With DFT-LDA, we obtain for Al2MoVN4 (P3m1) a theoretical bandgap energy of 0.00 eV. With N12, we obtain for tetragonal AgGaS2 (-1.5% [001] uniaxial strain) a theoretical bandgap energy of 1.48 eV. In the lab, unstrained AgGaS2 (I-42d) shows a band gap of 2.73 eV. Calculations on TiCuGe (P-62m) with HSE06 hybrid DFT yield a theoretical bandgap energy of 0.00 eV. Calculations on SnGe (Cm) with DFT (PBEsol) yield a theoretical bandgap energy of 0.00 eV. Calculations on Sn2Pt2S7Te (Cm) (sheared by +1.8% between the [001] and [010] axes) with HSEsol yield a theoretical bandgap energy of 1.08 eV. Calculations on Se2Cl (C2/m) with TM yield a theoretical bandgap energy of 0.89 eV. Calculations on Ga2Se2Te (R-3m) (biaxial ε_∥ = +0.5%, (0001) plane) with SCAN yield a theoretical bandgap energy of 0.00 eV. Calculations on SrBiSe3 (C2/m) with DFT-LDA yield a theoretical bandgap energy of 1.21 eV. With DFT-LDA, we obtain for Zr2N (Pnnm) a theoretical bandgap energy of 0.00 eV. With HISS, we obtain for wurtzite GaP (P63mc) a theoretical bandgap energy of 2.49 eV. Experiment gives GaP (P63mc) a band gap of 2.19 eV (nanostructure, film, 10 K, photoluminescence excitation). Calculations on RbAgTiF6 (P312) with DD-RSH-CAM yield a theoretical bandgap energy of 9.12 eV. Calculations on TaW2MoP4 (C2) with HSE12s yield a theoretical bandgap energy of 0.00 eV. With HSE06 hybrid DFT, we obtain for MgScGaS4 (Imma) (on the lattice of MgScInS4) a theoretical bandgap energy of 1.35 eV. With DFT-LDA, we obtain for wurtzite AlN (P63mc) a theoretical bandgap energy of 4.41 eV. Measurements on it find a band gap of 6.2 eV (2H, 300 K). With r2SCAN+rVV10, we obtain for Mn3V2O8 (P-1) a theoretical bandgap energy of 0.62 eV. Calculations on Tl3TeBr (C2/m) with GW (G0W0 from HSE06) yield a theoretical bandgap energy of 1.18 eV.